wurtzite InSb (starting from the wurtzite structure) was studied in DFT-r2SCAN, where its theoretical density equals 5.571 g/cc, its average nearest-neighbor distance equals 2.838 Å, its lattice parameter a equals 4.625 Å, its lattice parameter c equals 7.614 Å and its minimum In–neighbor distance d$_{min}$ equals 2.838 Å. As measured, InSb (P63mc) has a = 4.571, c = 7.522 Å (nanostructure, X-ray diffraction). As measured, InSb (cubic -43m, F-43m) has a density of 5770 kg/m³.

ScNaF4 (space group R-3m) (+2.4% uniaxial strain along [0001]) was studied in GLLB-SC (remark: doubtful), where its harmonic mean of the directional hole effective masses equals 3.672 mₑ.

Within DFT-HSE06, cubic perovskite CsCaF3 (space group Pm-3m) is found to have a computed minimum direct energy gap of 9.334 eV.

Al1 In1 N6 Sc3 Y1 (space group Pmm2, orthorhombic) was studied in DFT-PBEsol, where its computed minimum direct energy gap equals 0.736 eV.

Within PBE+D3(BJ), Ga4 S2 Se1 Te1 (space group P3m1, trigonal) (-2% equibiaxial strain in (0001)) is found to have a lattice parameter a of 3.700 Å, a lattice parameter c of 16.00 Å, a theoretical density of 4.809 g/cc, an average nearest-neighbor distance of 2.434 Å, a smallest first-neighbour distance of tellurium of 2.588 Å and a longest center-to-vertex distance in the Te coordination polyhedron of 2.588 Å.

Within DFT-PBEsol, ordered Ga$_{0.5}$Al$_{0.5}$P (space group P$\bar{4}$m2, tetragonal) is found to have a theoretical density of 3.246 g/cc, an average nearest-neighbor distance of 2.361 Å, a lattice parameter a of 3.858 Å, a lattice parameter c of 5.452 Å and an average P-site bond length (4 nearest neighbors) of 2.362 Å.

Ir1 La1 P1 (space group I4$_{1}$md, tetragonal) (-1.5% equibiaxial strain in (110)) was studied in optB88-vdW, where its computed VBM–CBM gap equals 0.0 eV. When unstrained Ir1 La1 P1 (I41md) is measured, the band gap is 0 eV (a metal, no gap).

Ir1 Mn1 (space group P4/mmm, tetragonal) (+1.2% equibiaxial strain in (001)) was studied in SCAN, where its total magnetic moment per atom equals 0.0 μB per atom.